Formula & Symmetry & System & Theory & Result & measured \\
\hline
C$_6$N$_4$ & P2$_1$/c & (010) biaxial strain, ε = -0.8% & MVS & mean electron mass 1.40 m_e & - \\
Ni2B & P63/mmc & - & MACE-MPA-0 (machine-learned potential) & volume 9.2 Å³/atom & Ni2B (I4/mcm): volume = 8.82 Å³/atom (diffraction) \\
CdLaAu2Zn2 & P-3m1 & - & r2SCAN meta-GGA & density of states within about 0.2 eV of the Fermi level 0.503 states/eV per atom; shear modulus (Hill average) 25.71 GPa; Young's modulus (Hill average) 70.27 GPa; Poisson's ratio (Hill average) 0.366; longitudinal speed of sound in a polycrystal 3.431 km/s; transverse speed of sound in a polycrystal 1.575 km/s & - \\
Sc3S4 & I-43d & - & MACE-MPA-0 (machine-learned potential) & longitudinal speed of sound in a polycrystal 5.778 km/s; transverse speed of sound in a polycrystal 2.653 km/s; elastic Debye temperature 340.5 K & - \\